Calculated properties

crystal	symmetry	system	expt.	method	remark	result
NbVO4	Cmmm	-	-	MACE-MPA-0 (machine-learned potential)	not the ground state	mean atomic volume 12 A^3/atom
CdCl2-type CoCl2	R-3m	-	a = 3.544 Å (CdCl2 type), density 3.36 g/cm³ (hexagonal, 298 K)	rVV10	-	unit-cell edge length a 3.562 Å; lattice parameter c 17.05 Å; mass density 3.453 g/cc; mean nearest-neighbor separation 2.455 Å; minimum first-shell distance around Cl 2.455 Å; longest Cl–neighbour distance in the first coordination sphere 2.455 Å
trigonal Te	-	-0.8% uniaxial strain along [1-100]	unstrained Te (P3121): volume 33.94 Å³/atom (diffraction)	revPBE	-	mean atomic volume 37 A^3/atom
HfZrCrN3	P3m1	-	-	RPBE	-	density of states N(E) averaged over approximately EF ± 0.2 eV 0.341 states/eV per atom; electron spin polarization in an energy window around EF -6.25 %; largest on-site spin moment 2.294 μ_B
Al4Se3S	P3m1	on the lattice of Ga4Se3S	-	DFT-LDA	-	me* 0.44 m_e
WSe3	P4/ncc	-0.5% biaxial strain in the (001) plane	-	r2SCAN+D3(BJ)	-	unit-cell edge length a 6.144 Å; lattice parameter c 12.06 Å; mass density 6.140 g/cc; mean nearest-neighbor separation 2.342 Å; minimum first-shell distance around W 2.238 Å; longest W–neighbour distance in the first coordination sphere 2.446 Å
In5P4Sb	I-4m2	-1% uniaxial strain along [100]	-	DFT (PBEsol)	-	computed energy band gap 0.0 eV
InTe	-	free-standing 2D crystal, +1% biaxial strain in its plane	-	DFT-LDA	-	strain energy Es 1.514 meV per atom; mean normal membrane stress (tension positive) 0.607 N/m